| Formula | Space group | System | Theory | Remark | Result | lab value |
|---|---|---|---|---|---|---|
| Janus SnSSe | P3m1 | - | DFT-LDA | - | Hill-averaged shear modulus G$_H$ 24.89 GPa; Young's modulus E in the Hill approximation 63.89 GPa; elastic modulus C$_{11}$ 122.3 GPa; elastic modulus C$_{12}$ 36.70 GPa; elastic modulus C$_{13}$ 31.54 GPa; elastic modulus C$_{33}$ 47.59 GPa | - |
| NiPdGeSi | Pm | superlattice with 1/1 periodicity | WC | - | E$_{form}$ -0.4 eV/atom | - |
| rutile GeO2 | P42/mnm | - | DFT (PBEsol) | - | E$_{form}$ -1.8 eV/atom | formation enthalpy -580.1 kJ/mol (298.15 K) |
| CdCl2 | - | sheet, two layers, turned 180°, Cl over Cl | r2SCAN+D3(BJ) | - | lattice parameter a 3.825 Å; average nearest-neighbor distance 2.643 Å; thickness d from the bottommost to the topmost atom 9.446 Å; centre-to-centre interlayer spacing 6.540 Å | - |
| WTe2 | - | sheet, two layers, parallel, Te over a hollow | rev-vdW-DF2 | doubtful | CBM depth below vacuum 3.8 eV | - |
| Hf2SO | P-6m2 | - | MACE-MPA-0+D3(BJ) (machine-learned potential) | - | bulk modulus B 156 GPa | - |
| WSSe | - | 2D form, bilayer, 180° twist, S on top of W | HSE06@PBE | - | theoretical electronic band gap 1.5 eV | - |
| CoPtPdNi | Pmmm | - | DFT (PBEsol) | - | E$_{form}$ 0.0 eV/atom | - |
| WS$_2$ (tungsten disulfide) | - | 2D form, bilayer, 180° twist, S on top of W | DFT-LDA | - | CBM depth below vacuum 4.2 eV | - |
| VCrMo2N4 | P-3m1 | 1 + 1 superlattice | MACE-MPA-0 (machine-learned potential) | - | Hill-averaged shear modulus G$_H$ 175.0 GPa; Young's modulus E in the Hill approximation 455.8 GPa; elastic modulus C$_{11}$ 589.7 GPa; elastic modulus C$_{12}$ 256.9 GPa; elastic modulus C$_{13}$ 269.0 GPa; elastic modulus C$_{33}$ 702.9 GPa | - |
| CoCuGaAs | Pmn2$_1$ | - | SevenNet-l3i5 (machine-learned potential) | doubtful: it relaxed to a cell whose proportions differ from the given one's by over 8% | E$_{form}$ -0.1 eV/atom | - |
| rhombohedral HgGeO₃ | R3̄c, no. 167 | - | MACE-MPA-0 (machine-learned potential) | - | V/N 11 Å³/atom | - |
| BiSbSe$_2$Te | - | 2D form, parallel-stacked bilayer, Se on top of Sb | PBE+D3(BJ) | - | binding energy per unit area between the two layers 0.344 J/m² | - |
| CaLa | P4/nmm | superlattice with 2/2 periodicity | DFT (PBEsol) | - | density of states N(E) averaged over approximately E$_F$ ± 0.4 eV 1.337 states/eV per atom; polarization-averaged intraband plasma energy 3.471 eV; free-carrier plasma energy in the ab plane 3.836 eV; ω$_p$ ∥ c 2.593 eV; orientationally averaged ρλ figure of merit 15.07 10⁻¹⁶ Ω m²; basal-plane ρλ 12.55 10⁻¹⁶ Ω m² | - |
| θ-TaN | P-6m2 | - | DFT (PBE) | - | lattice parameter a 2.952 Å; cell length c 2.900 Å; crystal density 14.79 g/cm3; average nearest-neighbor distance 2.238 Å; average distance between N and its 6 nearest neighbours 2.238 Å | a = 2.934, c = 2.883 Å (powder XRD refinement); TaN (hexagonal): density 13.7 g/cm³ (298 K) |
| HfS$_2$ (hafnium disulfide) | - | 2D form, bilayer, 180° twist, S on top of Hf | HSE06@PBE | - | theoretical electronic band gap 2.0 eV | - |
| PbSnSeTe | P4/mmm | - | DFT (PBE) | - | V/N 32 Å³/atom | - |
| NbMoSe4 | P-6m2 | - | PBE+D3(BJ) | - | V/N 20 Å³/atom | - |
| Zr$_2$Ta$_2$Si$_3$Ge | Pm | - | PET-MAD-S 1.6 (machine-learned potential) | - | V/N 17 Å³/atom | - |
| Sb$_2$SeTe$_2$ | - | 2D form, 2L, twist angle 0°, Se aligned over a subsurface Te atom | PBE+D3(BJ) | - | lattice parameter a 4.175 Å; average nearest-neighbor distance 2.952 Å; thickness d from the bottommost to the topmost atom 17.03 Å; centre-to-centre interlayer spacing 9.779 Å | - |
| SnZnSe2 | - | sheet | PBE+D3(BJ) | doubtful | CBM depth below vacuum 4.8 eV | - |
| Gd$_2$LaYO$_6$ | P3m1 | superlattice with 1/1 periodicity | PBE0 | - | net magnetization 1.4 μB per atom | - |
| NaLiSb$_2$Se$_4$ | P2$_1$/m | superlattice with 2/2 periodicity | r2SCAN meta-GGA | - | E$_{form}$ -0.7 eV/atom | - |
| tetrataenite (NiFe) | - | - | MS2 | - | density of states N(E) averaged over approximately E$_F$ ± 0.4 eV 0.615 states/eV per atom; spin polarization near the Fermi level -44.09 %; maximum local spin moment 2.751 Bohr magnetons | NiFe (alloy, Fm-3m): ordered moment 2.6 μB (for Fe, neutron diffuse scattering) |
| WMoS$_4$ | P-6m2 | - | optB86b-vdW | doubtful: it includes the strain energy of another functional's geometry | E$_{form}$ -1.0 eV/atom | - |
| Cs$_2$V$_2$I$_3$Br$_3$ | P-6m2 | superlattice with 1/1 periodicity | r2SCAN meta-GGA | - | maximum local spin moment 2.580 Bohr magnetons | - |
| Ag$_2$TaNbO$_6$ | R32 | superlattice with 2/2 periodicity | MACE-MPA-0 (machine-learned potential) | - | E$_{form}$ -2.0 eV/atom | - |
| LaBiTe$_2$F$_2$ | P3m1 | superlattice with 2/2 periodicity | r2SCAN meta-GGA | - | harmonic mean of the directional hole effective masses 0.914 m_e | - |
| Ta2NbC3 | P-62m | - | DFT (PBE) | - | theoretical electronic band gap 0.0 eV | - |
| Hf2N2IBr | - | sheet, two layers, parallel, I over Br | PET-MAD-S 1.6+D3(BJ) (machine-learned potential) | - | binding energy per unit area between the two layers 0.236 J/m² | - |
| HfSnGeSiO8 | Cmm2 | 1 + 1 superlattice | DFT (PBEsol) | - | V/N 10 Å³/atom | - |
| Cd4S2TeSe | P-4m2 | 3 + 3 superlattice | PET-MAD-S 1.6 (machine-learned potential) | - | V/N 28 Å³/atom | - |